DFT results

[DFT (PBE)] Co₂HfSi₂ (#139), under biaxial strain of -4.5% in the (001) plane: strain component in the direction normal to (001) = 3.581 %
[MACE-MPA-0 (machine-learned potential)] Sc₂TaNbO₈ (#1): bulk modulus K = 155 GPa
[GW (G0W0@PBE)] half-Heusler titanium cobalt antimonide, uniaxial [110] strain of +2.4%: calculated Eg (direct) = 1.984 eV
[DFT (PBE)] NbCo₂Al (#123), lattice fixed to that of MoCo₂Al: density of states N(E) averaged over approximately EF ± 0.2 eV = 0.665 states/eV per atom, average electron speed at the Fermi level = 4.240 10⁵ m/s, direction-averaged Drude plasma frequency = 5.526 eV, Drude plasma frequency for light polarized in the basal plane = 5.570 eV, free-carrier plasma energy in the c direction = 5.437 eV, product of resistivity and electron mean free path, averaged over directions = 7.803 10⁻¹⁶ Ω m²
[HSE03] ordered Sn₀.₂₅Ge₀.₇₅Se (#6): calculated Eg (direct) = 1.189 eV
[DFT (PBEsol)] VWN2 (R-3m), on the lattice of ZrWN2 (remark: doubtful): maximum spin magnetic moment on a single atom = 1.405 μB
[DFT (PBEsol)] NbP (niobium monophosphide) (#109), under biaxial strain of +1.5% in the (100) plane: volume per atom = 15.8 Å^3/atom
[DFT (PBEsol)] YScFe₄ (#216), (001)-plane biaxial strain: -1.5%, cell clamped out of plane: mean nearest-neighbor separation = 2.567 Å, d_min(Fe–first shell) = 2.422 Å, d_max from Fe to its first coordination shell = 2.459 Å
[LDA (VWN)] HgPbBi₂ (#156) (remark: doubtful): average electron speed at the Fermi level = 4.162 10⁵ m/s
[DFT-LDA] tetragonal tungsten silicide (#139): density of states N(E) averaged over approximately EF ± 0.2 eV = 0.081 states/eV per atom
[DFT (PBE)] ZrGe₃O₈ (#12), at p = 6 GPa: electron effective mass m* = 0.29 m₀
[DFT (r2SCAN)] BaSrHfZrO₆ (#216), under biaxial strain of +2% in the (001) plane: calculated Eg (direct) = 3.809 eV
[PBEsol+D3(BJ)] MgTe (magnesium telluride) (#225), uniaxial [111] strain of -1%: calculated Eg (direct) = 2.257 eV [lab value: unstrained MgTe (F-43m): band gap 3.67 eV (2 K)]
[DFT (PBE)] NdNi2Sn2 (P4/nmm): volume per atom = 20.1 Å^3/atom [lab value: NdNi2Sn2 (I4/mmm): volume 19.69 Å³/atom (diffraction)]
[DFT (r2SCAN)] ordered Ti₀.₂₅Zr₀.₇₅O₂ (#139), lattice fixed to that of HfZr₃O₈: mean nearest-neighbor separation = 2.172 Å, mean bond length between the Ti site and its 8 nearest neighbours = 2.158 Å
[DFT (PBEsol)] wurtzite lithium fluoride: volume per atom = 10.0 Å^3/atom [lab value: LiF (Fm-3m): volume 8.17 Å³/atom (diffraction)]
[PBE+D3] ordered InAs₀.₅Sb₀.₅ (#115), under biaxial strain of +3% in the (001) plane: calculated bandgap = 0.00 eV [lab value: InAs0.5Sb0.5 (alloy, zinc blende, F-43m): band gap 0.11 eV (film, 5 K, magneto-infrared transmission)]
[MACE-MPA-0 (machine-learned potential)] SrInGa (#62): lowest zone-centre optic mode frequency (negative when imaginary) = 47.68 cm^-1
[DFT (PBEsol)] ordered In₁.₅Ga₀.₅O₃ (#155), under biaxial strain of +0.75% in the (10-10) plane: volume per atom = 12.1 Å^3/atom
[SCAN] bcc elemental iron, uniaxial [110] strain of +0.75% (remark: doubtful: it includes the strain energy of another functional's geometry): strain energy = -1.370 meV/atom
[optB88-vdW] ZrTa2C3 (P-3m1), +2.4% uniaxial strain along [0001]: density of states N(E) averaged over approximately EF ± 0.2 eV = 0.305 states/eV per atom
[DFT-LDA] MnAg₂Sn (#225): net spin moment = 1.01 Bohr magnetons per atom
[PBE+D3] CaMgAsI (#25), (001)-plane biaxial strain: +1.5%, cell clamped out of plane: calculated bandgap = 1.05 eV
[DFT (r2SCAN)] Zr₂MoRu₃Si₃ (#38), (001)-plane biaxial strain: +1.5%, cell clamped out of plane: density of states N(E) averaged over approximately EF ± 0.2 eV = 0.574 states/eV per atom, strain energy = 10.13 meV/atom, half-trace of the in-plane stress tensor (compression negative) = 6.990 GPa